At the DFT-r2SCAN level, KAgCl3 [R-3c] (-1.6% biaxial strain in the (0001) plane) shows an average volume per atom of 25.3 Å^3/atom. At the r2SCAN+rVV10 level, Sn2NiF6 [P-3] (spins alternating (10-10) planes) shows an average volume per atom of 13.8 Å^3/atom. At the MACE-MPA-0 (machine-learned potential) level, C₅Si₄Ti [#160] shows an average volume per atom of 11.1 Å^3/atom. According to r2SCAN+D3(BJ), C₁₆F₈I₂ [#14] (at 6 GPa) has an average volume per atom of 12.0 Å^3/atom. In experiments on C16F8I2 (P21/c) at ambient pressure, the volume is 15.33 Å³/atom (123 K, diffraction). At the DFT-r2SCAN level, Ba2OsP2 [I4/mmm] (at 3 GPa) shows an average volume per atom of 29.0 Å^3/atom. At the DFT-PBEsol level, B₃Hf₂Nb₂ [#12] (-1% biaxial strain in the (001) plane) shows an average volume per atom of 14.2 Å^3/atom. At the DFT-HSE06 level, LiAgScAlSe4 [C2] shows an average volume per atom of 25.5 Å^3/atom. According to PET-OMat-S (machine-learned potential), Ni4Pd3 [I4/mmm] has an average volume per atom of 12.8 Å^3/atom.